| Formula | Space group | System | Method | Remark | Result | experimental value |
|---|---|---|---|---|---|---|
| Mn<sub>3</sub>FeP<sub>2</sub> | #26 | neutral P vacancy (site 1 of 2), 24-atom supercell | PBEsol+DMFT | - | largest local d moment surviving at long times in the paramagnet 2.873 μ_B; instantaneous d-shell moment (maximum over sites) 3.206 μ_B | - |
| Ag2BiSbSe4 | Imma | (110) surface, 11.4 Å film | HSE06 | - | calculated smallest valence-to-conduction band gap at the same k-point 1.627 eV | - |
| Rb2AcOsO6 | Fm-3m | Ba substituting for Rb, 1 in 8 | r²SCAN | - | DOS within ~0.4 eV of E<sub>F</sub> 0.557 states/eV per atom | - |
| ZrAuAl<sub>2</sub> | #63 | - | PET-OMat-S (machine-learned potential) | - | lowest Γ-point phonon frequency excluding acoustic modes (imaginary reported as negative) 74.03 cm⁻¹ | - |
| Ti<sub>6</sub>AuAs<sub>2</sub> | #157 | neutral Ti vacancy (6-fold site), 27-atom supercell | r²SCAN | - | average outward movement of the atoms coordinating the defect site -0.276 Å; maximum displacement of a host atom from its unrelaxed position 1.075 Å | - |
| FePdP | #129 | (100) surface, 5.4 Å thick | r²SCAN | - | mean nearest-neighbor separation 2.279 Å; vertical distance between the film's topmost and bottommost nuclei 4.048 Å; minimum nearest-neighbour distance 2.230 Å | - |
| Sr<sub>2</sub>NiPoO<sub>6</sub> | #12 | - | r²SCAN | - | unit-cell parameter a 9.793 Å; length of lattice vector b 5.653 Å; c 5.717 Å | - |
| SrPb<sub>4</sub>SeS<sub>4</sub> | #44 | - | r²SCAN | doubtful | electron effective mass m* 0.40 m_0 | - |
| BaSrGeSe<sub>4</sub> | #11 | In on the Ge site, 1 of 4 replaced | HSE06 | doubtful: it includes the strain energy of another functional's geometry | substitution energy E<sub>sub</sub> 0.69 eV | - |
| Zn4SeS2Te | I-4 | - | HSE06 | - | formation enthalpy -0.81 eV atom⁻¹ | - |
| HfTi<sub>3</sub>Bi<sub>2</sub>P<sub>2</sub> | #156 | - | HSE06 | doubtful: it includes the strain energy of another functional's geometry | formation enthalpy -0.87 eV atom⁻¹ | - |
| MnTe<sub>2</sub> | #164 | - | rVV10 | without LO-TO splitting | highest Γ-point phonon frequency 216 cm⁻¹ | MnTe2 (Pa-3): highest zone-centre phonon 183 cm⁻¹ (single crystal, polarised Raman scattering) |
| CsKPdH<sub>6</sub> | #216 | - | r²SCAN | - | formation enthalpy -0.27 eV atom⁻¹ | - |
| Hf3TaSe8 | P2/m | sheet, 1 layer | r²SCAN+D3(BJ) | - | calculated bandgap energy 0.00 eV | - |
| BiSeBr | - | neutral Bi-on-Br antisite defect in a sheet, 36-atom supercell | HSE06 | doubtful | CBM depth below vacuum 4.89 eV | - |
| IrNi<sub>5</sub> | #12 | - | PBEsol | - | unit-cell parameter a 7.927 Å; length of lattice vector b 3.536 Å; c 5.006 Å; D<sub>calc</sub> 12.14 g cm⁻³; mean nearest-neighbor separation 2.479 Å; conventional-cell β 108.8 deg | - |